When La3V4Fe3 (space group P63/mmc, #194) is calculated with r2SCAN meta-GGA, the ρ is 6.72 g/cm3, the decomposition energy (negative if stable) is 297 meV/atom, the cohesive energy of the solid is 4.22 eV atom⁻¹ and the N(EF) is 1.14 per eV per atom.
We ran r2SCAN meta-GGA on TiO2 (space group P42/nmc, #137) and found that its net spin moment is 0.00 Bohr magnetons per atom.
We ran r2SCAN meta-GGA on Ag5H2F12 (space group P21/c, #14) and found that its G is 18 GPa and its modulus of elasticity in tension is 48 GPa.
We ran r2SCAN meta-GGA on HoTi2Al (space group Cmcm, #63) (remark: 4f moments left out) and found that its maximum local moment m_max is 1.03 μB, its net magnetization is 0.00 T, its magnitude of the spin polarisation of the Fermi-level density of states is 0.00 % and its ferromagnetic stabilization energy relative to the lowest competing magnetic order is -22 meV per magnetic atom.
We ran r2SCAN+rVV10 on Hf3MoAs6 (space group Pmc21, #26) and found that its E_form is -0.76 eV atom⁻¹.
When NbTeF2 (space group Cmcm, #63) is calculated with r2SCAN+rVV10, the E_form is -2.13 eV atom⁻¹.
We ran r2SCAN meta-GGA on Co6InN3 (space group Cmmm, #65) and found that its E_form is 0.04 eV atom⁻¹.
When Sb2Si3S6 (space group P-1, #2) is calculated with r2SCAN+rVV10, the average volume per atom is 25.5 A^3/atom.
We ran HSE06 hybrid DFT on Ag6O(SeO4)2 (space group Fm-3m, #225) and found that its average volume per atom is 15.3 A^3/atom.
When MgSc3GeN5 (space group P1, #1) is calculated with r2SCAN meta-GGA, the ρ is 4.36 g/cm3, the decomposition energy (negative if stable) is 61 meV/atom, the cohesive energy of the solid is 5.70 eV atom⁻¹ and the N(EF) is 0.04 per eV per atom.
We ran r2SCAN+rVV10 on WP2Se7 (space group P-1, #2) and found that its ρ is 5.30 g/cm3, its decomposition energy (negative if stable) is 55 meV/atom and its cohesive energy of the solid is 3.61 eV atom⁻¹.
We ran r2SCAN+rVV10 on NaCdBi(011) surface (space group Pnma, #62) and found that its electron work function is 3.16 eV.
We ran r2SCAN+rVV10 on La2FeTe4 (space group P21/m, #11) and found that its E_form is -1.37 eV atom⁻¹.
We ran DFT-LDA on AlCr3S4 (space group Pm-3m, #221) and found that its magnetisation with non-collinear order allowed is 0.00 T and its EFM − E_min (minimum over collinear and non-collinear orders) is 71 meV per magnetic atom.
When ZrSi2S6 (space group P21/c, #14) is calculated with r2SCAN+rVV10, the average volume per atom is 23.3 A^3/atom.
We ran r2SCAN+rVV10 on Cr2NbN2 (space group C2/m, #12) and found that its maximum local moment m_max is 2.00 μB, its net magnetization is 0.00 T, its magnitude of the spin polarisation of the Fermi-level density of states is 0.00 % and its ferromagnetic stabilization energy relative to the lowest competing magnetic order is -140.2 meV per magnetic atom.
When AlOsO4 (space group P21/c, #14) is calculated with r2SCAN meta-GGA, the G is 129 GPa and the modulus of elasticity in tension is 330 GPa.
When HoFe4Al8(111) surface (space group I4/mmm, #139) is calculated with r2SCAN meta-GGA, the surface energy σ is 1.81 J/m2.
We ran r2SCAN+U on KNiAl2(PO4)3·2H2O (space group C2/c, #15) and found that its G is 41 GPa and its modulus of elasticity in tension is 105 GPa.
We ran r2SCAN+rVV10 on ZrMo2O7 (space group P21) and found that its ρ is 5.57 g/cm3, its decomposition energy (negative if stable) is 44 meV/atom, its cohesive energy of the solid is 6.38 eV atom⁻¹ and its N(EF) is 0.08 per eV per atom.
We ran r2SCAN meta-GGA on YCrMoN4 (space group Pmc21, #26) and found that its average volume per atom is 12.7 A^3/atom.
When MoF3 (space group Pm-3m, #221) is calculated with r2SCAN+U, the G is 37 GPa and the modulus of elasticity in tension is 100 GPa.
We ran r2SCAN+U on Mn3Cr2Ge3O12 (space group Ia-3d, #230) and found that its net spin moment is 1.05 Bohr magnetons per atom. Measurements on it find a saturation moment per atom of 0.51 μB (garnet, extrapolated to 0 K; not saturated at 60 kOe).
When tetragonal GeAs (spin polarisation off) is calculated with r2SCAN+rVV10, the theoretical VBM–CBM gap is 0.00 eV. In experiments on GeAs (monoclinic layered, C2/m), the band gap is 0.8 eV (single crystal, 77 K, scanning tunnelling spectroscopy).